Benchmark for Re4O9Cl8 (P-1)

Volume: calculated: r2SCAN+rVV10 20.55 Å³/atom | expt.: 21.64 Å³/atom (diffraction)